Calculated properties

r²SCAN predicts that a (010)-oriented slab of CoPtSi2 (slab thickness of about 12 Å, indexed in the ordered cell, Pt atoms nearest the surface replaced with Ir) has a computed VBM–CBM gap of 0.00 eV. GGA-PBEsol gives stannite Cu2CdGeSe4 in I-42m a computed VBM–CBM gap of 0.00 eV. In the lab, it shows a band gap of 1.29 eV (stannite, 300 K, indirect). DFT-LDA predicts that trigonal Hf4SeS7 in P3m1 has a computed VBM–CBM gap of 0.58 eV. HSE06@PBE predicts that a (11-20)-oriented surface of trigonal AlBN2 in P3m1 (7.1 Å slab) has a computed VBM–CBM gap of 3.68 eV. HSE06+D3(BJ)-ATM predicts that a (010)-oriented surface of rhombohedral Mg2Zn3Te5 in R3m (4.4 Å slab) has a computed VBM–CBM gap of 3.46 eV. DFT-LDA predicts that a (010)-oriented surface of orthorhombic In3Ga2P4As in Imm2 (8.1 Å slab) has a computed VBM–CBM gap of 0.94 eV. AM05 predicts that HfGeO4 in Cmmm has a computed VBM–CBM gap of 1.42 eV. HSE06@PBE predicts that a sheet of BiSbS3 in R3m (3 layers) has a computed VBM–CBM gap of 0.96 eV. HSE06@PBE gives a (10-10)-oriented surface of hexagonal InAlS3 in P63/mmc (6.8 Å slab) a computed VBM–CBM gap of 2.06 eV. HSEsol gives tetragonal AlInN2 in P-4m2 a computed VBM–CBM gap of 2.25 eV. In the lab, Al0.5In0.5N (alloy, wurtzite, P63mc) shows an optical gap of 2.56 eV (film, sputtered on sapphire, degenerate n-type 10^20-10^21 cm-3, Burstein-Moss shifted). GGA-PBEsol predicts that a (010)-oriented surface of orthorhombic Ta2O5 in Cmmm (6.5 Å slab) has a computed VBM–CBM gap of 1.87 eV. In the lab, bulk Ta2O5 (phase not stated) shows a band gap of 4.0 eV (approximate). GGA-PBEsol predicts that a (100)-oriented surface of monoclinic GaPb2Sn2 in P2/c (12.2 Å slab) has a computed VBM–CBM gap of 0.00 eV. rSCAN predicts that 3C-SiC in F-43m has a computed VBM–CBM gap of 1.75 eV. As measured, it has a band gap of 2.2 eV (3C, 298 K). HSE03 gives a (110)-oriented slab of CuZnO2 (~8 Å thick ({110} of the parent tetragonal lattice)) a computed VBM–CBM gap of 0.24 eV. GGA-PBEsol predicts that a (110)-oriented surface of ThSi2-type BaGe2 (8.4 Å slab) has a computed VBM–CBM gap of 0.00 eV. As measured, bulk BaGe2 (orthorhombic, Pnma) has a band gap of 1.0 eV. PBE0@PBE predicts that monoclinic Cd2P3Cl in C2/c has a computed VBM–CBM gap of 2.59 eV. Experimentally, it has a band gap of 1.87 eV (powder). GGA-PBEsol gives a (100)-oriented surface of tetragonal KH2N in P42/ncm (5.0 Å slab) a computed VBM–CBM gap of 2.04 eV. HSE06@PBE gives a (10-10)-oriented surface of 2H-SiGe (13.5 Å layer with hydrogen surface passivation) a computed VBM–CBM gap of 1.34 eV. Experiment gives Si0.5Ge0.5 (alloy, amorphous) an optical gap of 1.45 eV (film, hydrogenated a-Si,Ge:H, about 50 at.% Ge, glow discharge, Tauc plot). HSE predicts that the (0001) surface of hexagonal Na3Sb in P63/mmc (18.9 Å film) has a computed VBM–CBM gap of 1.12 eV. As measured, Na3Sb (hexagonal, P63/mmc) has a band gap of 1.1 eV (n-type photocathode). HSE06@PBE gives a (11-20)-oriented surface of trigonal InGaN2 in P3m1 (10.1 Å slab) a computed VBM–CBM gap of 1.64 eV. Measurements on In0.5Ga0.5N (alloy, wurtzite, P63mc) find a band gap of 1.75 eV (film, 295 K, optical absorption). AM05 gives diamond cubic Si in Fd-3m a computed VBM–CBM gap of 0.50 eV. Measurements on it find a band gap of 1.12 eV (diamond structure). PBE0@PBE predicts that a (10-11)-oriented surface of trigonal Li2HfN2 in P-3m1 (5.0 Å slab) has a computed VBM–CBM gap of 2.89 eV. r²SCAN predicts that the (101) surface of W2B in I4/mcm (7.2 Å film) has a computed VBM–CBM gap of 0.00 eV. When bulk W2B (I4/mcm) is measured, the band gap is 0 eV (a metal, no gap). r²SCAN predicts that a (001)-oriented surface of orthorhombic TiNiSi (3.5 Å slab) has a computed VBM–CBM gap of 0.00 eV.